KInSbH (space group R3m) by PBEsol => atomic volume 28.1 Å³/atom
indium(I) selenide (space group P-3m1) by r2SCAN => atomic volume 27.5 Å³/atom
D022 TaAl3 (space group I4/mmm) by PET-OMAD-S (machine-learned potential) => atomic volume 15.6 Å³/atom [lab value: volume = 15.75 Å³/atom (293 K, diffraction)]
TiTa2Ge6 (space group C222) by r2SCAN => atomic volume 15.9 Å³/atom
SrZrSe3 (space group Pnma) by r2SCAN => atomic volume 26.3 Å³/atom
Nb2N3 (space group Pnma) by PET-OMAD-S (machine-learned potential) => atomic volume 9.8 Å³/atom
LaTlSeTe (space group R3m) by HSE06 => atomic volume 35.3 Å³/atom
MgAl2Se4 (space group I-42m) by r2SCAN => atomic volume 25.2 Å³/atom
H8N2ClF (space group F-43m) by r2SCAN => atomic volume 7.7 Å³/atom
RhAuIn4 (space group P4/mmm) by r2SCAN => atomic volume 22.3 Å³/atom
Sc2HfZrRh12 (space group I4/mmm) by PBEsol => atomic volume 14.8 Å³/atom
SmCsSe2 (space group R-3m) by PBEsol => atomic volume 33.0 Å³/atom
MgHf2Ni2 (space group P4/mbm) by MACE-MPA-0 (machine-learned potential) => atomic volume 17.1 Å³/atom
Sr4SbTe2Cl (space group I4/mmm) by r2SCAN => atomic volume 36.5 Å³/atom
Ni2AgCu3 (space group P4/mmm) by r2SCAN => atomic volume 12.0 Å³/atom
In8As2PSb5 (space group Cm) by PBEsol => atomic volume 31.8 Å³/atom
CaAuPb2 (space group P4/nmm) by PET-OMat-S (machine-learned potential) (remark: doubtful: it relaxed to a cell whose proportions differ from the given one's by over 8%) => atomic volume 27.3 Å³/atom
Pd2SiGe5P4 (space group P1) by PBEsol => atomic volume 18.2 Å³/atom
V3FeMn2Ge2N2 (space group Fmm2) by SevenNet-0 (machine-learned potential) => atomic volume 11.3 Å³/atom
Pd2CoNi3Sn8 (space group P1) by PBEsol => atomic volume 18.4 Å³/atom
BaCaGe (space group Pnma) by PET-MAD-S 1.6 (machine-learned potential) => atomic volume 33.2 Å³/atom
ZrTaN3 (space group Pnma) by r2SCAN+rVV10+SOC => atomic volume 10.6 Å³/atom
Bi2LaAlO6 (space group R3) by HSE06 => atomic volume 14.5 Å³/atom
Re2SSeTe2 (space group P-1) by r2SCAN+D3(BJ) => atomic volume 22.6 Å³/atom